Calculated properties

r²SCAN run on SrMg4SiSb2 in R-3m finished: E_form = -0.65 eV/atom
r2SCAN+U run on CrF2 in Cmce finished: calculated minimum direct band gap = 3.08 eV
r2SCAN+U run on Mg2Mn2Ta2O9 in P-3c1 finished: mean Mg extraction potential from full to zero Mg content = 3.20 V
PBE run on CeTcSi2 in P-1 finished: mean atomic volume = 18.6 Å³ per atom
PBE run on cesium holmium telluride (CsHoTe2) in R-3m finished: ρ = 5.78 g/cm3, energy above the lowest-energy combination of other phases = -59 meV atom⁻¹
r²SCAN run on Ca2C3 in Pnnm finished: ρ = 2.27 g/cm3, energy above the lowest-energy combination of other phases = 32 meV atom⁻¹, cohesion energy = 5.65 eV/atom
r2SCAN+rVV10 run on K2Pt intermetallic in I4/mcm finished: largest atomic magnetic moment = 0.07 μB, Js = 0.03 T, modulus of the electron spin polarization P(EF) = 22 %, lowest energy among non-FM spin configurations, referenced to FM = 5 meV per magnetic atom
HSE06 run on rubidium silver sulfide (Rb2Ag4S3) in C2/m finished: calculated minimum direct band gap = 0.94 eV
r²SCAN run on sodium periodate (NaIO4) in Pnc2 finished: calculated band-gap energy = 1.72 eV
HSE06 run on thallium cadmium triiodide (TlCdI3) in Pnma finished: calculated minimum direct band gap = 2.92 eV
r2SCAN+U run on radium bismuth cobalt oxide (Ra2BiCoO6) in I4/mmm finished: largest atomic magnetic moment = 2.82 μB, Js = 0.00 T, lowest energy among non-FM spin configurations, referenced to FM = -106 meV per magnetic atom
r2SCAN+U run on KMnVO4 in P21/c finished: ρ = 3.04 g/cm3, energy above the lowest-energy combination of other phases = 12 meV atom⁻¹
r²SCAN run on calciborite (calcium metaborate) in Pccn finished: mean atomic volume = 10.3 Å³ per atom [measured: volume 10.35 Å³/atom (diffraction)]
r²SCAN run on Th2IrGe4 in Amm2 finished: mean atomic volume = 21.7 Å³ per atom
r²SCAN run on potassium platinum arsenide (KPt4As2) in Cmmm finished: E_form = -0.44 eV/atom
HSE06 run on Li3BeZn2As3 in Imm2 finished: calculated minimum direct band gap = 2.02 eV
HSE06 run on lutetium aluminum oxide (Lu5Al3O12) in Ia-3d finished: calculated band-gap energy = 5.71 eV
r²SCAN run on EuSeO3 in P-1 finished: total magnetic moment per atom = 1.40 Bohr magnetons per atom
PBE run on dichromium nitride (Cr2N) in Pnnm, nonmagnetic calculation finished: K0 = 287 GPa [measured: Cr2N (P-31m): bulk modulus 275 GPa]
r²SCAN run on lithium nickel oxide (LiNiO2) in C2/m finished: mean atomic volume = 8.3 Å³ per atom
r2SCAN+U run on Cr2Si2O7 in P-31m finished: E_form = -2.75 eV/atom
r2SCAN+U run on lithium cobalt titanium oxide (LiCoTiO4) in Imma finished: total magnetic moment per atom = 0.00 Bohr magnetons per atom
r2SCAN+U run on barium manganese niobium oxide (Ba2MnNbO6) in I4/mmm finished: total magnetic moment per atom = 0.00 Bohr magnetons per atom
PBE run on Mg5Ga2 in Ibam finished: total magnetic moment per atom = 0.00 Bohr magnetons per atom
QSGW run on lanthanum aluminum hydride (LaAlH6) in R-3m finished: calculated band-gap energy = 4.51 eV
PBE run on K2PdBi2 intermetallic in Cmcm finished: mean atomic volume = 34.1 Å³ per atom
r2SCAN+rVV10 run on lithium superoxide (LiO2) in R-3m finished: shear modulus = 40 GPa, tensile modulus = 100 GPa
HSE06 run on magnesium zinc arsenide (Mg5ZnAs4) in C2 finished: calculated band-gap energy = 1.08 eV
r²SCAN run on zinc tungsten nitride (ZnWN2) in P6_3/mmc finished: ρ = 11.71 g/cm3, energy above the lowest-energy combination of other phases = 35 meV atom⁻¹, cohesion energy = 5.17 eV/atom
r2SCAN+rVV10 run on Sb2SeS2 in P2_1 finished: energy above the lowest-energy combination of other phases = 46 meV atom⁻¹
r²SCAN run on cesium mercury telluride (Cs2Hg3Te4) in P4_2/mcm finished: mean atomic volume = 39.1 Å³ per atom
r2SCAN+rVV10 run on Sr3BiO3I3 in R-3 finished: total magnetic moment per atom = 0.00 Bohr magnetons per atom